We ran DFT (PBEsol) on a (11-20) slab of CSi7 (space group R3m, #160) (9.1 Å thick film) and found that its mean distance to the nearest neighbour is 2.164 Å, its distance between the film's outermost nuclei is 8.356 Å and its shortest distance between two atoms is 1.810 Å.
We ran DFT (PBE) on InAl2P3 (space group P3m1, #156) and found that its lattice constant a is 3.995 Å and its lattice constant c is 9.808 Å.
We ran DFT (LDA) on Fe substituting for Mn in CsRbMnF6 (space group F-43m) (1 in 4) and found that its net spin moment of the cell is 13 μB and its largest spin moment on one atom is 3.314 μB.
We ran DFT (PBEsol) on the point defect Si_P in BaZrP2O8 (space group P-3m1, #164) (sublattice concentration 1/6) and found that its substitution energy is 1.54 eV.
When a (0001) thin film of TaCo3 (with a thickness of about 10 Å) is calculated with DFT (r2SCAN), the density of states within about 0.2 eV of the Fermi level is 0.468 states/eV per atom, the spin polarisation near the Fermi level is -78.79 % and the largest spin moment on one atom is 1.336 μB.
In experiments on Ti (P63/mmc), the work function is 4.45 eV ((0001) face). When the (0001) surface of Ti (space group P6/mmm) (15.8 Å film) is calculated with DFT (PBEsol), the work function is 3.74 eV.
We ran rVV10 on the neutral point defect Vac_O (site 3 of 4) in PbSnO2 (space group I-4m2, #119) (periodic cell with 32 atoms) and found that its mean outward shift of the defect site's first shell of neighbours is 0.154 Å and its largest shift of a host atom is 0.310 Å.
We ran PBE+D3(BJ) on Bi2Sb4Se3Te6 (space group C2/m) and found that its mean spacing of the layers is 9.829 Å.
We ran DFT (r2SCAN) on a (0 0 1) slab of epsilon-FeSi-type NiSi (9.0 Å thick film) (remark: doubtful: it includes the strain energy of another functional's geometry) and found that its surface energy is 1.00 J/m².
We ran HSE06@PBE on a sheet of MoSeTe (space group P-3m1) (3 layers) (remark: doubtful) and found that its ionization potential is 4.98 eV.
When a (1 0 0) slab of rutile VO2 (space group P4_2/mnm, #136) (4.5 Å thick film) is calculated with vdW-DF2 (remark: doubtful: it includes the strain energy of another functional's geometry), the surface energy is 0.86 J/m².
When the neutral point defect Li_i in diamond cubic Si (space group Fd-3m, #227) (32-site supercell, all Δμ = 0 relative to the elemental phases) is calculated with WC (remark: doubtful: it includes the strain energy of another functional's geometry), the formation energy is 0.15 eV.
We ran HSEsol on a (1 1 0) slab of LaTaO4 (space group C2/m, #12) (7.7 Å thick film) and found that its electron affinity is 1.55 eV.
We ran optB86b-vdW on HfSTe (space group P3m1) (remark: doubtful: it includes the strain energy of another functional's geometry) and found that its formation energy is -1.27 eV per atom.
Experiment gives bulk In0.5Ga0.5Sb (alloy, F-43m) a band gap of 0.43 eV. When a (11-20) slab of CuPt-ordered In0.5Ga0.5Sb (8.9 Å thick film) is calculated with DFT (LDA), the calculated smallest direct gap is 0.858 eV.
When a 2D sheet of BiSb3Se2Te4 (space group Cm, #8) (thickness of 2 layers) is calculated with DFT (LDA), the ionization potential is 5.08 eV.
We ran DFT (r2SCAN) on Mg substituting for Sc in Sc2GaN3 (space group Cmc21) (1 in 12) and found that its lattice constant a is 10.71 Å, its lattice constant b is 6.179 Å, its lattice constant c is 4.567 Å, its mean distance from the doped site to its 5 nearest neighbours is 2.210 Å and its change in volume per atom is -0.426 %.
When a (0 1 0) slab of VW2Si6 (space group C2/m, #12) (4.5 Å thick film) is calculated with DFT (PBE), the work function is 4.48 eV.
We ran LDA+SOC on a (110) film of ScRu (about 9 Å thick) and found that its density of states within about 0.2 eV of the Fermi level is 0.963 states/eV per atom.
When Mg3Cd2BeZn2S8 (space group Cmm2, #35) is calculated with PET-OMat-S (machine-learned potential), the volume is 21.8 Å³ per atom.
When FeCo3 (space group P-6m2, #187) is calculated with DFT (PBEsol), the lattice constant a is 2.454 Å and the lattice constant c is 8.066 Å.
We ran PW91 on a (0 0 1) slab of fcc Co (10.4 Å thick film) and found that its density of states within about 0.2 eV of the Fermi level is 1.103 states/eV per atom, its spin polarisation near the Fermi level is -74.05 % and its largest spin moment on one atom is 1.837 μB.
When bulk NbSi2 (P6222) is measured, the band gap is 0 eV (a metal, no gap). We ran PW91 on a (0 0 1) slab of C11b NbSi2 (space group I4/mmm, #139) (8.2 Å thick film) and found that its calculated band gap is 0.00 eV.
We ran DFT (PBEsol) on SnPbSi2CGe3 (space group Pm, #6) and found that its density of states within about 0.4 eV of the Fermi level is 0.176 states/eV per atom and its energy of mixing from SnSi3CGe3 and SnPb3CGe3 in the Amm2 structure is 31.33 meV/atom.